With r2SCAN+U, we obtain for MgFe<sub>3</sub>Cr<sub>8</sub>O<sub>16</sub> [P-4m2, No. 115] a phonon cut-off frequency ν<sub>max</sub> of 695 cm-1, a highest longitudinal-optic mode frequency at the Brillouin zone centre of 691 cm-1, a phonon band center of 401 cm-1, a Debye temperature from the mean phonon frequency of 770 K, a width of the widest forbidden frequency range between phonon bands of 9 cm-1 and an energy of zero-point lattice vibrations of 74.6 meV per atom.
Calculations on copper diselenite [C2/c, No. 15] with r2SCAN+rVV10 yield a phonon cut-off frequency ν<sub>max</sub> of 885 cm-1, a highest longitudinal-optic mode frequency at the Brillouin zone centre of 876 cm-1, a phonon band center of 358 cm-1, a Debye temperature from the mean phonon frequency of 687 K, a width of the widest forbidden frequency range between phonon bands of 142 cm-1 and an energy of zero-point lattice vibrations of 66.6 meV per atom.
With r2SCAN, we obtain for Li<sub>6</sub>Zr<sub>2</sub>O<sub>7</sub> [C2/c, No. 15] a phonon cut-off frequency ν<sub>max</sub> of 819 cm-1, a phonon band center of 369 cm-1, a Debye temperature from the mean phonon frequency of 709 K, a width of the widest forbidden frequency range between phonon bands of 63 cm-1, an energy of zero-point lattice vibrations of 68.7 meV per atom and a constant-volume specific heat (Cv, 298 K) of 0.845 J g⁻¹ K⁻¹.
Calculations on lithium antimonate [Pnna, No. 52] with r2SCAN yield a phonon cut-off frequency ν<sub>max</sub> of 792 cm-1, a highest longitudinal-optic mode frequency at the Brillouin zone centre of 792 cm-1, a phonon band center of 399 cm-1, a Debye temperature from the mean phonon frequency of 764 K, a width of the widest forbidden frequency range between phonon bands of 0 cm-1 and an energy of zero-point lattice vibrations of 74.1 meV per atom.
With r2SCAN, we obtain for BiZn<sub>2</sub>ScO<sub>6</sub> [R3, No. 146] a phonon cut-off frequency ν<sub>max</sub> of 654 cm-1, a highest longitudinal-optic mode frequency at the Brillouin zone centre of 653 cm-1, a phonon band center of 323 cm-1, a Debye temperature from the mean phonon frequency of 620 K, a width of the widest forbidden frequency range between phonon bands of 41 cm-1 and an energy of zero-point lattice vibrations of 60.1 meV per atom.
With r2SCAN+rVV10, we obtain for W<sub>3</sub>Te<sub>2</sub>Se<sub>2</sub>S<sub>2</sub> [P3m1, No. 156] (remark: has imaginary modes; may be too low, without LO-TO splitting) a phonon cut-off frequency ν<sub>max</sub> of 412 cm-1.
Calculations on LiAlSi<sub>2</sub>O<sub>6</sub> [C2/c, No. 15] with r2SCAN yield a phonon cut-off frequency ν<sub>max</sub> of 1213 cm-1, a highest longitudinal-optic mode frequency at the Brillouin zone centre of 1213 cm-1, a phonon band center of 513 cm-1, a Debye temperature from the mean phonon frequency of 983 K, a width of the widest forbidden frequency range between phonon bands of 54 cm-1 and an energy of zero-point lattice vibrations of 95.3 meV per atom.
With r2SCAN, we obtain for phase II cesium nitrate a phonon cut-off frequency ν<sub>max</sub> of 1446 cm-1, a highest longitudinal-optic mode frequency at the Brillouin zone centre of 1446 cm-1, a phonon band center of 464 cm-1, a Debye temperature from the mean phonon frequency of 890 K, a width of the widest forbidden frequency range between phonon bands of 544 cm-1 and an energy of zero-point lattice vibrations of 86.3 meV per atom.
Calculations on Sr<sub>4</sub>TiRuO<sub>8</sub> [Cmmm, No. 65] with r2SCAN (remark: may be too low, without LO-TO splitting) yield a phonon cut-off frequency ν<sub>max</sub> of 792 cm-1.
With r2SCAN, we obtain for RhPTe [P213] a phonon cut-off frequency ν<sub>max</sub> of 380 cm-1, a highest longitudinal-optic mode frequency at the Brillouin zone centre of 376 cm-1, a phonon band center of 223 cm-1, a Debye temperature from the mean phonon frequency of 427 K, a width of the widest forbidden frequency range between phonon bands of 74 cm-1 and an energy of zero-point lattice vibrations of 41.4 meV per atom.
Calculations on germanium phosphide [R3m, No. 160] with r2SCAN+rVV10 (remark: may be too low, without LO-TO splitting) yield a phonon cut-off frequency ν<sub>max</sub> of 397 cm-1.
With r2SCAN+rVV10, we obtain for Cs<sub>2</sub>PdH<sub>4</sub> [P4<sub>2</sub>/mnm, No. 136] a phonon cut-off frequency ν<sub>max</sub> of 1868 cm-1, a phonon band center of 600 cm-1, a Debye temperature from the mean phonon frequency of 1151 K, a width of the widest forbidden frequency range between phonon bands of 664 cm-1, an energy of zero-point lattice vibrations of 111.6 meV per atom and a constant-volume specific heat (Cv, 298 K) of 0.282 J g⁻¹ K⁻¹.
Calculations on praseodymium indate perovskite with r2SCAN yield a phonon cut-off frequency ν<sub>max</sub> of 618 cm-1, a highest longitudinal-optic mode frequency at the Brillouin zone centre of 618 cm-1, a phonon band center of 294 cm-1, a Debye temperature from the mean phonon frequency of 564 K, a width of the widest forbidden frequency range between phonon bands of 15 cm-1 and an energy of zero-point lattice vibrations of 54.7 meV per atom.
With r2SCAN+rVV10, we obtain for SrCuSbSe<sub>3</sub> [P2<sub>1</sub>/m, No. 11] a phonon cut-off frequency ν<sub>max</sub> of 204 cm-1, a highest longitudinal-optic mode frequency at the Brillouin zone centre of 203 cm-1, a phonon band center of 113 cm-1, a Debye temperature from the mean phonon frequency of 216 K, a width of the widest forbidden frequency range between phonon bands of 0 cm-1 and an energy of zero-point lattice vibrations of 21.0 meV per atom.
Calculations on MnSc<sub>2</sub>TeO<sub>8</sub> [Cmmm, No. 65] with r2SCAN+U yield a phonon cut-off frequency ν<sub>max</sub> of 836 cm-1, a highest longitudinal-optic mode frequency at the Brillouin zone centre of 826 cm-1, a phonon band center of 401 cm-1, a Debye temperature from the mean phonon frequency of 769 K, a width of the widest forbidden frequency range between phonon bands of 0 cm-1 and an energy of zero-point lattice vibrations of 74.5 meV per atom.
With r2SCAN, we obtain for HfTi<sub>7</sub>N<sub>8</sub> [Fm-3m, No. 225] a phonon cut-off frequency ν<sub>max</sub> of 668 cm-1, a phonon band center of 380 cm-1, a Debye temperature from the mean phonon frequency of 728 K, a width of the widest forbidden frequency range between phonon bands of 188 cm-1, an energy of zero-point lattice vibrations of 70.6 meV per atom and a constant-volume specific heat (Cv, 298 K) of 0.476 J g⁻¹ K⁻¹.
With r2SCAN, we obtain for CrB-type VB [Cmcm] a phonon cut-off frequency ν<sub>max</sub> of 818 cm-1, a phonon band center of 478 cm-1, a Debye temperature from the mean phonon frequency of 917 K, a width of the widest forbidden frequency range between phonon bands of 142 cm-1, an energy of zero-point lattice vibrations of 88.9 meV per atom and a constant-volume specific heat (Cv, 298 K) of 0.527 J g⁻¹ K⁻¹.
With r2SCAN, we obtain for LaEr<sub>3</sub>S<sub>6</sub> [P2<sub>1</sub>/m, No. 11] a phonon cut-off frequency ν<sub>max</sub> of 349 cm-1, a highest longitudinal-optic mode frequency at the Brillouin zone centre of 349 cm-1, a phonon band center of 183 cm-1, a Debye temperature from the mean phonon frequency of 352 K, a width of the widest forbidden frequency range between phonon bands of 0 cm-1 and an energy of zero-point lattice vibrations of 34.1 meV per atom.
With r2SCAN, we obtain for cubic rubidium magnesium fluoride a phonon cut-off frequency ν<sub>max</sub> of 507 cm-1, a highest longitudinal-optic mode frequency at the Brillouin zone centre of 507 cm-1, a phonon band center of 251 cm-1, a Debye temperature from the mean phonon frequency of 482 K, a width of the widest forbidden frequency range between phonon bands of 16 cm-1 and an energy of zero-point lattice vibrations of 46.7 meV per atom.
With r2SCAN, we obtain for Rb<sub>3</sub>Li<sub>2</sub>GaMo<sub>4</sub>O<sub>16</sub> [I-42d, No. 122] a phonon cut-off frequency ν<sub>max</sub> of 962 cm-1, a phonon band center of 358 cm-1, a Debye temperature from the mean phonon frequency of 687 K, a width of the widest forbidden frequency range between phonon bands of 299 cm-1, an energy of zero-point lattice vibrations of 66.6 meV per atom and a constant-volume specific heat (Cv, 298 K) of 0.501 J g⁻¹ K⁻¹.
With r2SCAN+rVV10, we obtain for ikunolite (Bi<sub>4</sub>S<sub>3</sub>) (remark: may be too low, without LO-TO splitting) a phonon cut-off frequency ν<sub>max</sub> of 247 cm-1.
Calculations on Ba<sub>2</sub>Ti<sub>3</sub>S<sub>8</sub> [C2/m, No. 12] with r2SCAN+rVV10 yield a phonon cut-off frequency ν<sub>max</sub> of 407 cm-1 and a highest longitudinal-optic mode frequency at the Brillouin zone centre of 407 cm-1.
With r2SCAN, we obtain for CoScTe [F-43m] a phonon cut-off frequency ν<sub>max</sub> of 285 cm-1, a highest longitudinal-optic mode frequency at the Brillouin zone centre of 284 cm-1, a phonon band center of 189 cm-1, a Debye temperature from the mean phonon frequency of 363 K, a width of the widest forbidden frequency range between phonon bands of 13 cm-1 and an energy of zero-point lattice vibrations of 35.2 meV per atom.
Calculations on Ga<sub>4</sub>As<sub>3</sub>P [P-43m, No. 215] with r2SCAN yield a phonon cut-off frequency ν<sub>max</sub> of 357 cm-1, a highest longitudinal-optic mode frequency at the Brillouin zone centre of 355 cm-1, a phonon band center of 198 cm-1, a Debye temperature from the mean phonon frequency of 381 K, a width of the widest forbidden frequency range between phonon bands of 60 cm-1 and an energy of zero-point lattice vibrations of 36.9 meV per atom.
With r2SCAN, we obtain for barium gadolinium fluoride [C2/c, No. 15] a phonon cut-off frequency ν<sub>max</sub> of 475 cm-1, a highest longitudinal-optic mode frequency at the Brillouin zone centre of 473 cm-1, a phonon band center of 220 cm-1, a Debye temperature from the mean phonon frequency of 422 K, a width of the widest forbidden frequency range between phonon bands of 0 cm-1 and an energy of zero-point lattice vibrations of 41.0 meV per atom.
When YCo2Ge2 (I4/mmm) is measured, the Debye temperature is 400 K (single crystal, calorimetric, relaxation calorimetry). Calculations on YCo2Ge2 [I4/mmm] with r2SCAN yield a phonon cut-off frequency ν<sub>max</sub> of 299 cm-1, a phonon band center of 189 cm-1, a Debye temperature from the mean phonon frequency of 362 K, a width of the widest forbidden frequency range between phonon bands of 0 cm-1, an energy of zero-point lattice vibrations of 35.1 meV per atom and a constant-volume specific heat (Cv, 298 K) of 0.328 J g⁻¹ K⁻¹.
With r2SCAN, we obtain for Ca<sub>2</sub>Y<sub>3</sub>Si<sub>3</sub>O<sub>13</sub> [P6<sub>3</sub>/m, No. 176] (remark: has imaginary modes; may be too low, without LO-TO splitting) a phonon cut-off frequency ν<sub>max</sub> of 1017 cm-1.
With r2SCAN+U, we obtain for MnB<sub>2</sub>O<sub>4</sub> [C2/c, No. 15] a phonon cut-off frequency ν<sub>max</sub> of 1223 cm-1, a highest longitudinal-optic mode frequency at the Brillouin zone centre of 1222 cm-1, a phonon band center of 592 cm-1, a Debye temperature from the mean phonon frequency of 1137 K, a width of the widest forbidden frequency range between phonon bands of 0 cm-1 and an energy of zero-point lattice vibrations of 110.2 meV per atom.
With r2SCAN, we obtain for CsSb(PO<sub>4</sub>)<sub>2</sub> [P-3, No. 147] a phonon cut-off frequency ν<sub>max</sub> of 1281 cm-1, a highest longitudinal-optic mode frequency at the Brillouin zone centre of 1281 cm-1, a phonon band center of 474 cm-1, a Debye temperature from the mean phonon frequency of 909 K, a width of the widest forbidden frequency range between phonon bands of 256 cm-1 and an energy of zero-point lattice vibrations of 88.1 meV per atom.
Calculations on Mg3Sn [P63/mmc] with r2SCAN yield a phonon cut-off frequency ν<sub>max</sub> of 260 cm-1, a phonon band center of 156 cm-1, a Debye temperature from the mean phonon frequency of 298 K, a width of the widest forbidden frequency range between phonon bands of 0 cm-1, an energy of zero-point lattice vibrations of 28.9 meV per atom and a constant-volume specific heat (Cv, 298 K) of 0.494 J g⁻¹ K⁻¹.
With r2SCAN, we obtain for CuTaF<sub>6</sub> [R-3, No. 148] a phonon cut-off frequency ν<sub>max</sub> of 644 cm-1, a phonon band center of 254 cm-1, a Debye temperature from the mean phonon frequency of 488 K, a width of the widest forbidden frequency range between phonon bands of 232 cm-1, an energy of zero-point lattice vibrations of 47.3 meV per atom and a constant-volume specific heat (Cv, 298 K) of 0.472 J g⁻¹ K⁻¹.
Calculations on Ba2FeUO6 [Fm-3m] with r2SCAN+U yield a phonon cut-off frequency ν<sub>max</sub> of 740 cm-1, a phonon band center of 265 cm-1, a Debye temperature from the mean phonon frequency of 508 K, a width of the widest forbidden frequency range between phonon bands of 139 cm-1, an energy of zero-point lattice vibrations of 49.2 meV per atom and a constant-volume specific heat (Cv, 298 K) of 0.319 J g⁻¹ K⁻¹.